First-principles data

| formula | symmetry | system | experimental value | functional | remark | result |
|---|---|---|---|---|---|---|
| BaMnOsO6 | P312 | spins up-up-down | - | r2SCAN | - | largest local spin magnetic moment μ_spin 2.620 Bohr magnetons |
| CsAuMnTe2 | Cmme | parallel spins | - | LDA+U | - | largest local spin magnetic moment μ_spin 4.517 Bohr magnetons |
| CoCl2 (cobaltous chloride) | P-3m1 | - | CoCl2 (rhombohedral, R-3m): ordered moment 3.1 μB (for Co, neutron diffraction) | MS2 | - | largest local spin magnetic moment μ_spin 2.544 Bohr magnetons |
| RuAg2CuO4 | P2/m | - | - | HSE06 | doubtful | largest local spin magnetic moment μ_spin 1.574 Bohr magnetons |
| FeSi (iron monosilicide) | P6_3/mmc | NiAs-type starting geometry | - | HSE06 | doubtful | largest local spin magnetic moment μ_spin 2.143 Bohr magnetons |
| NiB2O4 (nickel(II) metaborate) | C2/c | parallel spins | - | WC | - | largest local spin magnetic moment μ_spin 1.581 Bohr magnetons |
| CuZn2P2O8 | P-1 | -3.6% biaxial strain in the (100) plane, other dimensions held | - | r2SCAN | - | largest local spin magnetic moment μ_spin 0.683 Bohr magnetons; E(ε) − E(0) 21.95 meV/atom; direction-averaged in-plane stress σip (positive for tension) -9.167 GPa |
| Li14Mn2O9 | P-3 | biaxially strained by +2% in the (0001) plane | - | SCAN+rVV10 | - | largest local spin magnetic moment μ_spin 4.300 Bohr magnetons |
| MnRh3Ga2 | P-3m1 | AFM ↑↓↑↓ | - | rev-vdW-DF2 | - | largest local spin magnetic moment μ_spin 3.578 Bohr magnetons |
| UPTe | I4/mmm | - | ordered moment 1.44 μB (for U, 4.2 K, neutron powder diffraction) | HSE03 | - | largest local spin magnetic moment μ_spin 2.158 Bohr magnetons |
| MnC18N5H16O4 | P-1 | +4.5% axial strain along [001] at fixed cross-section | - | mBEEF | - | largest local spin magnetic moment μ_spin 3.670 Bohr magnetons |
| Ba2FeF6 | I4/mmm | ferromagnetic | Ba2FeF6 (I4/mmm): ordered moment 3.46 μB (for Fe, 4.2 K) | r2SCAN | - | largest local spin magnetic moment μ_spin 3.689 Bohr magnetons |
| Tl2MnNiF7 | Imma | - | - | PBE+U | - | largest local spin magnetic moment μ_spin 3.830 Bohr magnetons |
| Au3Ag4Co2In3 | P3m1 | - | - | r2SCAN | - | largest local spin magnetic moment μ_spin 1.927 Bohr magnetons |
| IrPt4Ag3 | P3m1 | +0.5% biaxial strain in the (0001) plane | - | r2SCAN | doubtful | largest local spin magnetic moment μ_spin 0.623 Bohr magnetons |
| TiWAl10 | P312 | biaxially strained by +1% in the (0001) plane | - | rVV10 | doubtful | largest local spin magnetic moment μ_spin 0.002 Bohr magnetons |